Simulation summary

When Ag2Se (Pnma) is calculated with HSE, the calculated least direct gap is 0.32 eV. As measured, Ag2Se (P212121) has a band gap of 0.2 eV (polycrystal).
When orthorhombic CaFeOSe (#62) is calculated with HSE, the calculated least direct gap is 3.10 eV and the calculated band gap with spin-orbit coupling is 3.03 eV. When it is measured, the optical gap is 1.83 eV (taking the gap as indirect, at room temperature, by optical absorption, on a single crystal). When CaFeOSe (polar orthorhombic layered polymorph (Cmc21)) is measured, the band gap is 2.11 eV (powder, diffuse reflectance UV-visible spectroscopy).
When orthorhombic Ag2HgGeS4 (#33) is calculated with HSE, the calculated least direct gap is 1.52 eV.
When tetragonal CsBa2Ta3O10 (#123) is calculated with r2SCANh, the calculated least direct gap is 3.66 eV, the calculated band gap with spin-orbit coupling is 3.27 eV, the density is 7.42 g/cm³ and the energy above competing phases is -5 meV/atom.
When monoclinic BaMg3TiN4 (#8) is calculated with r2SCANh, the calculated least direct gap is 3.59 eV, the calculated band gap with spin-orbit coupling is 3.33 eV, the density is 4.19 g/cm³ and the energy above competing phases is -10 meV/atom.
When CaNb2O4 (Pbcm) is calculated with r²SCAN, the calculated least direct gap is 1.78 eV.
When hexagonal HoHBr2 (#194) is calculated with HSE06+D3 (remark: 4f levels left out), the calculated least direct gap is 4.61 eV.
When orthorhombic PbAl2O4 (#40) is calculated with r²SCAN, the calculated least direct gap is 4.48 eV.
When tetragonal Al2AsP (#115) is calculated with HSE, the calculated least direct gap is 2.12 eV and the calculated band gap with spin-orbit coupling is 1.83 eV.
When Sr3Al2P4 (C2/c) is calculated with HSE, the calculated least direct gap is 1.95 eV.
When wurtzite GaP (#186) is calculated with HSE, the calculated least direct gap is 2.20 eV. When GaP (P63mc) is measured, the band gap is 2.19 eV (nanostructure, film, 10 K, photoluminescence excitation).
We ran HSE on SrCuScSe3 (Cmcm) and found that its calculated least direct gap is 1.82 eV.
We ran HSEsol on sulvanite Cu3NbS4 (#215) and found that its calculated least direct gap is 3.16 eV, its density is 4.18 g/cm³ and its energy above competing phases is -57 meV/atom.
When Ga3AlO6 (R-3) is calculated with HSE, the calculated least direct gap is 5.42 eV. Experimentally, Al0.5Ga1.5O3 (alloy, monoclinic beta, C2/m) has a band gap of 5.15 eV (film, XPS energy loss onset).
We ran HSE06+D3 on 3R-MoS2 and found that its calculated least direct gap is 2.35 eV, its density is 5.34 g/cm³ and its energy above competing phases is -259 meV/atom. As measured, MoS2 (R3m) has a density of 5.0098 g/cm³ (3R, single crystal).
When orthorhombic Ge2SeS (#26) is calculated with HSE, the calculated least direct gap is 1.61 eV. As measured, Ge2SeS (alloy, Pnma) has a smallest direct gap of 1.38 eV (polarised absorption and photoreflectance).